First-principles data

compound, space group, case, functional, remark, result, lab value
BaAlGeH, P3m1, -, PBEsol, -, atomic volume 20.6 Å³ per atom, "volume = 21.32 Å³/atom (300 K, diffraction)"
CaB6, Pm-3m, on the lattice of LaB6, PBEsol, -, bulk modulus B_0 152 GPa, "unstrained CaB6 (Pm-3m): bulk modulus = 170 GPa (powder, synchrotron XRD in a diamond anvil cell at room temperature)"
Al2NP, "R3m, No. 160", -2.4% biaxial strain parallel to (0001), PET-OMat-S+D3(BJ) (machine-learned potential), -, lowest Γ-point phonon frequency excluding acoustic modes (imaginary reported as negative) 183.5 cm^-1, -
Ir2GaAs, P-6m2, -, PBE, -, mass density 13.17 g/cm3; mean nearest-neighbour (NN) spacing 2.554 angstrom; cell parameter a 3.730 angstrom; length of lattice vector c 5.535 angstrom; mean distance between the arsenic site and the 6 closest atoms 2.548 angstrom, -
Ga4As2NSb, "Pm, No. 6", -, PBE, -, "near-Fermi-level density of states (DOS, window half-width ≈ 0.2 eV) 0.103 states/eV per atom", -
HfTiNi2Si4, Pm, -1% uniaxial strain along [100], PBEsol, "doubtful: the k-mesh, or the interpolation on it, may be too coarse", "near-Fermi-level density of states (DOS, window half-width ≈ 0.2 eV) 0.577 states/eV per atom", -
ordered Mg0.8Cd0.2S, "R3m, No. 160", -, MACE-MPA-0 (machine-learned potential), without LO-TO splitting, highest Γ-point phonon frequency 395 cm^-1, -
intermetallic IrAl5, "R-3c, No. 167", -1.6% biaxial strain parallel to (0001), RPBE, -, "near-Fermi-level density of states (DOS, window half-width ≈ 0.4 eV) 0.392 states/eV per atom; E_strain 6.490 meV per atom; average in-plane stress (tensile positive) -4.518 GPa", -
VNbO4, Cmmm, -1.2% uniaxial strain along [100], PBEsol, -, net magnetization 0.30 μ_B/atom, -
cubic GaN, -, -, GFN1-xTB (tight binding), -, S-wave velocity of the polycrystalline material 3.179 km s⁻¹; θ_D from elastic constants 448.7 K, "GaN (P63mc): transverse speed of sound = 4.444 km/s (single crystal, average of measured single-crystal elastic constants); GaN (wurtzite, P63mc): Debye temperature = 600 K"
3R-WS2, R3m, -1.2% biaxial strain in the (0001) plane, MS2, -, hole effective mass (harmonic mean over directions) 0.678 m₀, "WS2 (single layer, P63/mmc): hole mass = 0.4 m_e (monolayer, film, 110 K, ARPES)"
MgGePb2N4, "Fmm2, No. 42", -, PBEsol, -, "near-Fermi-level density of states (DOS, window half-width ≈ 0.4 eV) 0.333 states/eV per atom; energy per atom referenced to the I-4 atomic arrangement 44.46 meV per atom", -